Simulation summary

Q: What does HSE06 give for Cs2PbTe2 (space group Ibam, orthorhombic)?
A: The volume is 52.0 Å³/atom.

Q: What does EAM (force field) give for Ti2WPt3 (space group P3m1) (at 3 GPa)?
A: The volume is 15.9 Å³/atom.

Q: What does PBEsol give for CrMoIr2 (space group P2/m, monoclinic)?
A: The mean distance from the Mo site to its 12 nearest neighbours is 2.700 Å.

Task: estimate the r²SCAN result for CsRbPdC2 (space group P3m1, trigonal).
Answer: calculated band gap 1.85 eV

Task: estimate the rev-vdW-DF2 result for TiSn2S2Te2Se2 (space group C2/m) (-3% biaxial strain in the (100) plane, other dimensions held).
Answer: density of states within about 0.2 eV of the Fermi level 0.369 states/eV per atom, energy relative to the unstrained cell 15.20 meV/atom and mean in-plane stress, positive in tension -3.229 GPa

Q: What does HSE06 give for ZrBi (space group P213) (remark: without LO-TO splitting)?
A: The highest zone-center phonon is 187 cm-1.

Task: estimate the SCAN result for NbAg3 (space group Fm-3m).
Answer: volume 17.1 Å³/atom

Q: What does MVS give for MnPb4 (space group Fmmm, orthorhombic) (remark: not the ground state)?
A: The calculated band gap is 0.00 eV.

Q: What does PBEsol give for Co3CuAl2 (space group P3m1, trigonal) (under 4.5 GPa pressure)?
A: The magnetic moment is 0.57 μB/atom.

Task: estimate the optB86b-vdW result for W5Rh (space group P4/mmm, tetragonal).
Answer: density of states within about 0.2 eV of the Fermi level 1.051 states/eV per atom

Q: What does LDA give for Sr3Al3Si2NbO14 (space group P321) (remark: doubtful)?
A: The electron effective mass is 2.38 m_e.

Task: estimate the HSE06 result for Sr3Sc4O9 (space group R3) (on the lattice of Sr3Lu4O9).
Answer: calculated band gap 5.01 eV

Task: estimate the rev-vdW-DF2 result for YScAu2Si2 (space group P3m1, trigonal) (at the lattice parameters of YScAu2Ge2) (remark: doubtful: the average over energy may be far from the value at the Fermi level itself, and can even change the other way).
Answer: density of states within about 0.2 eV of the Fermi level 0.308 states/eV per atom

Q: What does HSE06 give for MgCdGe (space group F-43m) (+2.25% uniaxial strain along [111], other dimensions held)?
A: The calculated band gap is 0.00 eV.

Q: What does optB86b-vdW give for Ti2Ni4ZnAl (space group P-3m1, trigonal) (-3.6% [1-100] uniaxial strain, lateral dimensions fixed)?
A: The density of states within about 0.2 eV of the Fermi level is 0.767 states/eV per atom.

Task: estimate the PBEsol result for TlHBr2 (space group I4/mcm, tetragonal) (shear strain of +4.5% between the [110] and [001] directions).
Answer: calculated smallest direct gap 2.063 eV

Q: What does r²SCAN give for Sn3As4 (space group P-43m, cubic)?
A: The lowest optical phonon at the zone centre (negative if imaginary) is 59.01 cm⁻¹.

Q: What does HSE06 give for Cu2CdSiTe4 (space group Aem2)?
A: The formation energy is -0.29 eV/atom.

Q: What does r²SCAN+D4 give for C18H10Cl2O2S2 (space group P-1) (at 8 GPa)?
A: The volume is 8.7 Å³/atom.
In experiments on C18H10Cl2O2S2 (P-1) at ambient pressure, the volume is 11.20 Å³/atom (130 K, diffraction).

Task: estimate the rev-vdW-DF2 result for Cr3Zn (space group Cmmm).
Answer: calculated band gap 0.00 eV

Q: What does r²SCAN give for ZrFeCo4 (space group F-43m) (-1.2% biaxial strain in the (001) plane)?
A: The density of states within about 0.2 eV of the Fermi level is 0.745 states/eV per atom, the spin polarisation near the Fermi level is -45.38 %, the largest spin moment on one atom is 3.102 μB, the orbital moment of the most magnetic element is 0.072 μB, the energy relative to the unstrained cell is 2.125 meV/atom and the mean in-plane stress, positive in tension is -2.264 GPa.

Task: estimate the HSE06 result for HfZn3Ga3 (space group R-3m, rhombohedral) (-1.5% biaxial strain parallel to (0001)).
Answer: density of states within about 0.2 eV of the Fermi level 0.212 states/eV per atom, energy relative to the unstrained cell 5.815 meV/atom and mean in-plane stress, positive in tension -3.590 GPa

Task: estimate the PBEsol result for RhCo6 (space group C2/m) (+0.5% biaxial strain in the (001) plane).
Answer: magnetic moment 1.49 μB/atom

Q: What does MACE-MPA-0 (machine-learned potential) give for Hf4CN (space group I-4m2, tetragonal) (remark: without LO-TO splitting)?
A: The highest zone-center phonon is 519 cm-1.

Q: What does r²SCAN give for Mn3STe2 (space group Imm2, orthorhombic) (remark: not the ground state)?
A: The volume is 28.7 Å³/atom.

Q: What does HSE06 give for LiSc2BiO6 (space group R3) (-2.25% biaxial strain in the (0001) plane)?
A: The electron effective mass is 0.76 m_e.

Q: What does r²SCAN give for Nb3Si5C8 (space group P3m1, trigonal) (under 2 GPa pressure)?
A: The lattice constant a is 3.173 Å, the lattice constant c is 21.52 Å, the density is 4.560 g/cm³, the mean distance to the nearest neighbour is 1.931 Å, the shortest distance from Nb to its first shell of neighbours is 2.024 Å and the longest distance from Nb to its first shell of neighbours is 2.205 Å.

Q: What does GLLB-SC give for hexagonal zinc monoselenide (-2.25% [1-100] uniaxial strain, lateral dimensions fixed)?
A: The hole mass (harmonic mean over directions) is 0.355 m_e.
In experiments on unstrained ZnSe (F-43m), the hole mass is 0.6 m_e (density-of-states).

Q: What does OFR2 give for Fe8Si (space group I4/mmm, tetragonal) (FM ordering)?
A: The magnetic moment is 0.96 μB/atom.

Q: What does TM give for Hf3Pt (space group Pm-3n) (on the lattice of Ti3Pt)?
A: The density of states within about 0.2 eV of the Fermi level is 0.897 states/eV per atom.

Q: What does HSE06 give for Sn2SiSSe5 (space group P3m1, trigonal)?
A: The calculated band gap is 0.88 eV.

Task: estimate the MACE-MPA-0 (machine-learned potential) result for Pt2In (space group P6_3/mmc, hexagonal) (+2% biaxial strain parallel to (0001)).
Answer: volume 17.7 Å³/atom